Crystal & Symmetry & Case & experiment & Method & Result \\
\hline
Mn$_{2}$PdAu$_{3}$ & No. 65 & - & - & DFT-PBEsol & a 3.954 Å; b-axis length 12.03 Å; c-axis length 3.920 Å; ρ 14.38 g/cm3; nearest-neighbor distance averaged over all atoms 2.784 Å \\
Cd3S2Se & P63mc & - & - & DFT-r2SCAN & a 4.227 Å; c-axis length 20.66 Å; ρ 4.989 g/cm3; nearest-neighbor distance averaged over all atoms 2.568 Å \\
Au$_{5}$In & No. 10 & - & - & DFT-PBEsol & a 4.125 Å; b-axis length 4.158 Å; c-axis length 6.464 Å; ρ 17.29 g/cm3; nearest-neighbor distance averaged over all atoms 2.871 Å; conventional-cell β 107.7 ° \\
ZnS & No. 156 & - & a = 3.82, c = 62.6 Å (diffraction); ZnS (phase not stated): density = 4.079 g/cm³ (300 K) & DFT-r2SCAN & a 3.810 Å; c-axis length 62.25 Å; ρ 4.134 g/cm3; nearest-neighbor distance averaged over all atoms 2.333 Å \\
NbSn$_{2}$ & No. 70 & at 1 gigapascals & NbSn2 (Fddd): a = 5.648, b = 9.86, c = 19.127 Å (diffraction, on the paper's own axes); NbSn2 (Fddd) at ambient pressure: density = 8.08 g/cm³ & DFT-r2SCAN & a 5.670 Å; b-axis length 9.861 Å; c-axis length 19.15 Å; ρ 8.198 g/cm3; nearest-neighbor distance averaged over all atoms 2.885 Å; shortest bond length from Sn to its first coordination sphere 2.862 Å \\
TaNbMoS$_{6}$ & No. 8 & - & - & r²SCAN+D3(BJ) & a 12.20 Å; b-axis length 3.357 Å; c-axis length 9.782 Å; ρ 5.356 g/cm3; nearest-neighbor distance averaged over all atoms 2.410 Å; conventional-cell β 119.6 ° \\
La$_{4}$SbSe$_{2}$S & No. 69 & - & - & DFT-r2SCAN & a 8.748 Å; b-axis length 12.37 Å; c-axis length 17.43 Å; ρ 6.109 g/cm3; nearest-neighbor distance averaged over all atoms 3.049 Å \\
Co$_{2}$Ni$_{3}$Al$_{3}$ & No. 38 & - & - & DFT-PBEsol & a 3.732 Å; b-axis length 7.389 Å; c-axis length 6.512 Å; ρ 6.934 g/cm3; nearest-neighbor distance averaged over all atoms 2.417 Å; shortest bond length from Ni to its first coordination sphere 2.380 Å \\
Mo$_{3}$CAs & No. 63 & (001) plane strained biaxially by +1% & - & DFT-r2SCAN & a 3.163 Å; b-axis length 11.05 Å; c-axis length 7.900 Å; ρ 9.016 g/cm3; nearest-neighbor distance averaged over all atoms 2.195 Å; shortest bond length from Mo to its first coordination sphere 2.046 Å \\
CuGe4Se3Te2 & I4mm & at 1 GPa & - & DFT-r2SCAN & a 3.976 Å; c-axis length 28.80 Å; ρ 6.171 g/cm3; nearest-neighbor distance averaged over all atoms 2.599 Å; shortest bond length from Cu to its first coordination sphere 2.642 Å; d$_{max}$ from Cu to its first coordination shell 2.814 Å \\
Pb$_{2}$Sn$_{2}$S$_{3}$Te & No. 25 & uniaxial strain ε = -1.2% along [100] & - & DFT-r2SCAN & a 4.200 Å; b-axis length 6.074 Å; c-axis length 8.787 Å; ρ 6.487 g/cm3; nearest-neighbor distance averaged over all atoms 2.867 Å; shortest bond length from Sn to its first coordination sphere 2.758 Å \\
Ti$_{3}$Se$_{4}$ & No. 12 & at 2 gigapascals & - & DFT-PBEsol & a 13.26 Å; b-axis length 3.443 Å; c-axis length 6.343 Å; ρ 5.954 g/cm3; nearest-neighbor distance averaged over all atoms 2.528 Å; shortest bond length from Ti to its first coordination sphere 2.510 Å \\